Computed values

According to DFT-PBEsol, TaMnNi₅Rh (space group Pmmm) (uniaxially strained by +1.6% along [010]) has a density of states within about 0.2 eV of the Fermi level of 0.749 states/eV per atom, a spin polarisation near the Fermi level of 8.92 %, a largest spin moment on one atom of 3.318 μB, an energy relative to the unstrained cell of 2.391 meV/atom and a uniaxial stress, positive in tension of 4.136 GPa. According to DFT (LDA), Co3Pd4Ni (space group Pmm2) has a density of states within about 0.2 eV of the Fermi level of 1.256 states/eV per atom, a spin polarisation near the Fermi level of -77.35 % and a largest spin moment on one atom of 1.864 μB. According to DFT-r2SCAN, SnGeSi₂N₄ (space group I4̄) has a density of states within about 0.2 eV of the Fermi level of 0.139 states/eV per atom. According to DFT-r2SCAN, CrCo2 (space group Cm) (at 12 GPa) (remark: doubtful) has a density of states within about 0.2 eV of the Fermi level of 0.998 states/eV per atom, a spin polarisation near the Fermi level of -12.04 % and a largest spin moment on one atom of 1.277 μB. According to DFT (LDA), Co₄PtNiAl₂ (space group Cmmm) has a density of states within about 0.2 eV of the Fermi level of 1.161 states/eV per atom, a spin polarisation near the Fermi level of -47.34 % and a largest spin moment on one atom of 1.135 μB. At the DFT-r2SCAN level, CoFe (space group Cmme) shows a density of states within about 0.2 eV of the Fermi level of 0.688 states/eV per atom, a mean Fermi velocity of 4.016 10⁵ m/s, a spin polarisation near the Fermi level of -61.58 % and a largest spin moment on one atom of 2.685 μB. In experiments on CoFe (Pm-3m), the ordered moment is 2.9 μB (for Fe, ordered alloy, neutron diffraction and magnetometer). At the optPBE-vdW level, Pt₄Mn₅ (space group I4/mmm) (lattice parameters set to Pt₄Ni₅ values) (remark: doubtful) shows a density of states within about 0.2 eV of the Fermi level of 0.995 states/eV per atom, a spin polarisation near the Fermi level of -9.78 % and a largest spin moment on one atom of 2.166 μB. At the vdW-DF level, TiNiAl4 (space group F222) shows a density of states within about 0.2 eV of the Fermi level of 0.781 states/eV per atom. At the DFT-PBEsol level, TiCu₂Ga₅ (space group I4/mmm) (-0.5% isotropic strain within the (001) plane) shows a density of states within about 0.2 eV of the Fermi level of 0.286 states/eV per atom, an energy relative to the unstrained cell of 0.323 meV/atom and a mean in-plane stress, positive in tension of -0.737 GPa. According to DFT-r2SCAN, RbCo2Se2 (space group I4/mmm) (remark: doubtful: it relaxed to a cell whose proportions differ from the given one's by over 8%) has a density of states within about 0.2 eV of the Fermi level of 0.531 states/eV per atom, a spin polarisation near the Fermi level of -65.83 %, a largest spin moment on one atom of 2.231 μB and an orbital moment of the most magnetic element of 0.096 μB. Experimentally, it has an ordered moment of 0.59 μB (single crystal, for Co, SQUID-VSM magnetisation). According to HLE17, TiC (space group P6̄m2) (lattice parameters set to MoC values) has a density of states within about 0.2 eV of the Fermi level of 0.220 states/eV per atom. At the DFT-PBEsol level, Hf₂CrMn₃ (space group R3̄m) shows a density of states within about 0.2 eV of the Fermi level of 0.976 states/eV per atom, a spin polarisation near the Fermi level of 34.80 % and a largest spin moment on one atom of 0.853 μB.